DFT results

With DFT-PBE, we obtain for ordered AgCuZn0.5Cd0.5 (Imm2) an average DOS within approximately ±0.4 eV of the Fermi level of 0.334 states/eV per atom.
With PET-OMat-S (machine-learned potential), we obtain for the (11-20) surface of ordered RuNiSi0.5Ge0.5 (P3m1) (6.2 Å film) a surface energy of 1.56 J m⁻².
With DFT-PBE, we obtain for Mn_Mg (4-fold site) in AuMg2Sn2Zn (R3m) (1 in 8) (remark: doubtful: it includes the strain energy of another functional's geometry) a substitution energy of 1.07 eV.
Calculations on Ca3F8Pb (P4/mmm) with DFT-PBE yield a computed widest band gap in the vicinity of the Fermi level of 4.715 eV and a computed occupied-unoccupied gap of 4.715 eV.
Calculations on FeH8Mg2Sr (P-3m1) with hybrid DFT (HSE06) yield a computed widest band gap in the vicinity of the Fermi level of 3.772 eV and a computed occupied-unoccupied gap of 3.772 eV.
With DFT (r2SCAN), we obtain for the (010) surface of CoScSi (Pnma) (4.0 Å film) a work function φ of 3.42 eV.
Calculations on C54 Si2Ti with DFT (LDA) (remark: doubtful: it includes the strain energy of another functional's geometry) yield an E_f of -0.62 eV per atom. When it is measured, the formation enthalpy is -42.9 kcal/mol (orthorhombic).
Calculations on zinc-blende GaSb with SCAN (remark: doubtful: it includes the strain energy of another functional's geometry) yield an E_f of -0.15 eV per atom. Experiment gives it a formation enthalpy of -0.217 eV per atom.
Calculations on ordered KAl0.5In0.5Te2 (I-42m) with PBE+D3(BJ) yield a polycrystalline longitudinal elastic wave velocity vl of 2.978 km s⁻¹, a transverse elastic wave velocity in the polycrystal of 1.756 km s⁻¹ and a θD from the mean sound velocity of 181.8 K.
With DFT-PBEsol, we obtain for Ca2InPd2 (C2/c) a volume of 22.4 Å^3/atom.
Calculations on LaPrSi4Zn6 (P6/mmm) with DFT-PBEsol yield a net spin moment of 0.19 μB/atom.
Calculations on Ta substituting for Zr in ZrSnS2Te2 (P3m1) (1 in 4) with DFT-PBEsol (remark: doubtful: it includes the strain energy of another functional's geometry) yield a substitution energy of 2.13 eV.
Calculations on the (11-20) surface of FeMo2 (P-3m1) (6.5 Å film) with DFT-PBEsol yield an average DOS within approximately ±0.2 eV of the Fermi level of 1.017 states/eV per atom, a spin polarization P close to the Fermi level of -15.79 % and a max. atomic spin moment ms of 2.426 Bohr magnetons.
With rVV10, we obtain for the (010) surface of SSb2SeTe (P21/m) (6.1 Å film) (remark: doubtful: the cell's symmetry or starting geometry may have kept it from a lower structure) a work function φ of 4.72 eV.
With DFT-PBEsol, we obtain for Al_Ge in CGeSi4 (P3m1) (1 in 4) an average DOS within approximately ±0.4 eV of the Fermi level of 0.162 states/eV per atom.
Calculations on TiVSi4 (Amm2) with PET-OMAD-S (machine-learned potential) (remark: without LO-TO splitting) yield a highest-frequency Γ mode without LO–TO splitting of 470 cm-1.
Calculations on the (010) surface of LiGaS2 (Pna21) (7.9 Å film) with HSE06@PBE yield an electron affinity (EA) of 3.09 eV.
Calculations on CuPt-ordered GaAlAs2 (R3m) with DFT-PBEsol yield a volume of 23.0 Å^3/atom.
With GLLB-SC, we obtain for MgPb4S2Se4Sn (P2/m) a conduction-band effective mass of 0.22 m₀.
With DFT-PBEsol, we obtain for the (110) surface of YScInN3 (I4mm) (9.5 Å film) (remark: doubtful: it includes the strain energy of another functional's geometry) a surface energy of 1.02 J m⁻².
With DFT-PBE, we obtain for the (11-20) surface of C2HfSi (P3m1) (6.6 Å film) an average nearest-neighbor distance of 1.944 angstrom, an extent of the slab's atomic coordinates along the surface normal of 5.415 angstrom and a minimum interatomic distance of 1.798 angstrom.
With hybrid DFT (HSE06), we obtain for the (010) surface of ordered Sc0.5Al0.5N (Pmmn) (10.9 Å film) an electron affinity (EA) of 2.34 eV.
Calculations on Y_Nb^{0} (site 1 of 2) in LaNb2O8Y (C2) (24-atom cell) with DFT-PBE yield a net spin magnetic moment per cell of 2 Bohr magnetons and a max. atomic spin moment ms of 0.401 Bohr magnetons.
With PBE+D3(BJ), we obtain for the (110) surface of B3 AlP (7.8 Å film) a surface energy of 1.18 J m⁻².
With DFT-PBE, we obtain for I_Ge^{0} in a sheet of GeI2 (36-atom cell) an electron affinity (EA) of 5.38 eV.
Calculations on the (11-20) surface of CuPt-ordered InGaP2 (R3m) (10.0 Å film) with DFT (r2SCAN) yield an electron affinity (EA) of 4.13 eV.
With DFT-PBEsol, we obtain for Se_Cl in matlockite-type BaClF (1 in 8) a net spin magnetic moment per cell of 0.998 Bohr magnetons and a max. atomic spin moment ms of 0.484 Bohr magnetons.
With DFT-PBEsol, we obtain for the (11-20) surface of CCrHf2N2 (P3m1) (9.5 Å film) a computed band-gap energy of 0.00 eV.
With DFT-PBEsol, we obtain for CoNiSi4 (Pmmn) an E_f of -0.54 eV per atom.
With DFT (r2SCAN), we obtain for the (111) surface of Al3Ag (Pm-3m) (11.6 Å film) a work function φ of 4.01 eV.
Calculations on the (001) surface of rock-salt AgCl (Fm-3m) (11.2 Å film) with DFT-PBE yield a computed band-gap energy of 1.13 eV. Experiment gives bulk AgCl (Fm-3m) a band gap of 3.25 eV (4.2 K, optical absorption).
With DFT-PBEsol, we obtain for the (001) surface of O4WZn (P2/c) (5.0 Å film) (remark: doubtful: it includes the strain energy of another functional's geometry) a surface energy of 0.80 J m⁻².